{"compound": "Ge2TeSe", "space_group": "R-3m", "method": "r²SCAN", "density [g/cm³]": 5.99, "energy above competing phases [meV/atom]": 97, "cohesive energy [eV/atom]": 3.19}
{"compound": "Cd4ZnTe5", "space_group": "R3m", "method": "r²SCAN", "density [g/cm³]": 5.64, "energy above competing phases [meV/atom]": 14, "cohesive energy [eV/atom]": 2.26}
{"compound": "zinc blende GeSi", "method": "phonons at Γ and the response to a field (r2SCAN+rVV10)", "static permittivity, as AMSET was given it": 12.9}
{"compound": "Bi3Mo2SbO12", "space_group": "P1", "method": "r²SCAN", "electron mass in the lightest direction [mₑ]": 0.88, "electron mass in the heaviest direction [mₑ]": 10.97, "electrons' distance to the next band at their edge [eV]": 0.64, "electrons' least distance to the next band, among the states near their edge [eV]": 0.52, "distance from the electrons' edge to the other spin's [eV]": 0.00, "hole mass in the lightest direction [mₑ]": 1.98}
{"compound": "Sr4Zn3Ge", "space_group": "Pmm2", "method": "r²SCAN", "width of the hyperbolic range of photon energy [eV]": 0.00, "chroma C*": 4, "lightness L*": 73.5, "redness a*": 4, "yellowness b*": 2, "least plasma energy over polarisations [eV]": 1.27}
{"compound": "Ca2MnSbO6", "space_group": "P21/m", "method": "r2SCAN+U", "energy of formation [eV per atom]": -2.5}
{"compound": "TmVO4", "space_group": "I41/amd", "method": "GGA-PBEsol", "bulk modulus [GPa]": 149}
{"compound": "La2CuBi4", "space_group": "P-4m2", "method": "r²SCAN", "mean ε2 of the transitions between bands from 800 to 2500 nm": 19.8, "mean absorption of a small sphere in water from 700 to 1350 nm [μm² per μm³]": 8.1, "mean absorption of a small sphere in water from 400 to 700 nm [μm² per μm³]": 15.4}
{"compound": "CsAu3Ga2", "space_group": "Pnma", "system": "(011) face", "method": "r²SCAN", "surface energy [J/m²]": 0.5}
{"compound": "Zr2Nb2C3", "space_group": "C2/m", "method": "r²SCAN", "volume [Å³ per atom]": 14}
{"compound": "alpha-GaO(OH)", "space_group": "Pnma", "method": "HSE", "energy of formation [eV per atom]": -1.6, "experiment": "formation enthalpy -705.1 kJ/mol (powder, from solubility measurements and heat-capacity entropy)"}
{"compound": "Li2SiSe3", "space_group": "Cmc21", "method": "r²SCAN", "lattice thermal conductivity along a at 300 K by the Boltzmann equation in r2SCAN [W/(m K)]": 2.74, "lattice thermal conductivity along b at 300 K by the Boltzmann equation in r2SCAN [W/(m K)]": 3.35, "lattice thermal conductivity along c at 300 K by the Boltzmann equation in r2SCAN [W/(m K)]": 4.06, "free path beyond which half of the heat is carried at 300 K by the Boltzmann equation in r2SCAN [nm]": 80.8, "mean lattice thermal conductivity with one isotope of each element at 300 K by the Boltzmann equation in r2SCAN [W/(m K)]": 3.46, "share of the heat-carrying phonons' scattering that is by four-phonon collisions at 300 K by the Boltzmann equation in r2SCAN [%]": 14.8}